Compound & Space group & System & Theory & Remark & Result & expt. \\
\hline
B₂NP & P-4m2 & +3% biaxial strain in the (110) plane, other dimensions held & PBEsol+D3(BJ) & - & computed direct band gap 1.193 eV & - \\
monoclinic Cu₂GeS₃ & - & +1.6% uniaxial strain along [001], other dimensions held & LDA & - & computed band-gap energy 0.21 eV & unstrained Cu2GeS3 (Cc): band gap = 1.59 eV (exciton photoluminescence) \\
As₂TlO₄F & C2/m & - & HSE06 & - & computed band-gap energy 2.09 eV & - \\
W₂Cr₃Fe & Amm2 & on the lattice of W2Cr3Mo & MACE-MPA-0 (machine-learned potential) & - & min. optical phonon freq. at Γ (imag. as negative) 94.57 1/cm & - \\
Li₂InGaS₃Se & P1 & - & PBEsol & - & ΔEf -0.97 eV per atom & - \\
ScN & R3m & - & mTASK & - & computed band-gap energy 3.97 eV & ScN (Fm-3m): band gap = 0.9 eV \\
InGa₃PSb₃ & P3m1 & - & PET-OMAD-S (machine-learned potential) & without LO-TO splitting & top zone-centre optical mode 304 1/cm & - \\
Ti₂NbSe₆ & R-3 & - & rVV10 & - & mean density of states in a window of roughly ±0.4 eV centred on EF 0.528 states/eV per atom; GH 25.34 GPa; VRH Young's modulus 62.93 GPa; elastic modulus C11 117.0 GPa; elastic modulus C12 28.39 GPa; elastic modulus C13 15.21 GPa & - \\
Nb₂VZn & P4/mmm & - & r2SCAN & - & min. optical phonon freq. at Γ (imag. as negative) 129.2 1/cm & - \\
V₄Au₂CN & P-3m1 & - & PET-OMAD-S (machine-learned potential) & - & bulk modulus K 199 GPa & - \\
B33 HfNi & Cmcm & - & PBEsol & - & bulk modulus K 165 GPa & - \\
CaSrZnN₂ & I4mm & - & PBEsol & - & V/N 17.3 Å³ per atom & - \\
ScSBr & C2/m & - & HSE06+D3(BJ) & - & computed direct band gap 3.775 eV & - \\
baddeleyite-type TiO2 & P21/c & - & CHGNet 0.3.0 (machine-learned potential) & without LO-TO splitting & top zone-centre optical mode 725 1/cm & TiO2 (rutile, P42/mnm): highest zone-centre phonon = 826 cm⁻¹ (Raman) \\
Na2LiLu3S6 & C2/m & - & vdW-DF-C09 & - & orientationally averaged effective hole mass (harmonic average) 0.484 m₀; enthalpy of mixing ΔH_mix from the R-3m end members LiLuS₂ and NaLuS₂ 9.668 meV atom⁻¹ & - \\
MoV₂S₆ & R-3 & +2.4% uniaxial strain along [11-20], other dimensions held & HSE06 & - & mean density of states in a window of roughly ±0.2 eV centred on EF 0.474 states/eV per atom & - \\
TaS₂ & R-3m & +2.25% shear strain between [11-20] and [1-100] & HSE06+D3(BJ) & - & min. optical phonon freq. at Γ (imag. as negative) 237.0 1/cm & - \\
PbCl2-type SrF₂ & - & - & HSE06 & - & computed direct band gap 9.410 eV & - \\
rock-salt CaO & Fm-3m & +1% biaxial strain in the (110) plane & PBEsol & - & min. optical phonon freq. at Γ (imag. as negative) 251.6 1/cm & - \\
2H-SnS₂ & - & +1.6% biaxial strain in the (10-10) plane & r²SCAN+rVV10 & - & V/N 23.7 Å³ per atom & - \\
Ba₂Cu₂CoO₂S₂ & I4/mmm & at 9 GPa & PBEsol & - & lattice parameter along the a axis 3.768 angstrom; unit cell dimension c 19.02 angstrom; ρ_calc 6.847 g/cm³; mean nearest-neighbor separation 2.248 angstrom; distance from oxygen to the closest atom in its first coordination shell 1.884 angstrom; maximum first-shell bond length around oxygen 1.884 angstrom & Ba2Cu2CoO2S2 (I4/mmm) at ambient pressure: a = 4.064, c = 18.887 Å (298 K, time-of-flight neutron powder diffraction) \\
Cd₄Zn₃S₆Se & R3m & +0.5% biaxial strain in the (0001) plane & HSE06 & - & V/N 23.7 Å³ per atom & - \\
YZrNb₂Ge₂ & P4mm & - & r2SCAN & - & V/N 19.9 Å³ per atom & - \\
Y₆In₂GaP₃ & C2/m & - & PBEsol & - & min. optical phonon freq. at Γ (imag. as negative) 50.82 1/cm & - \\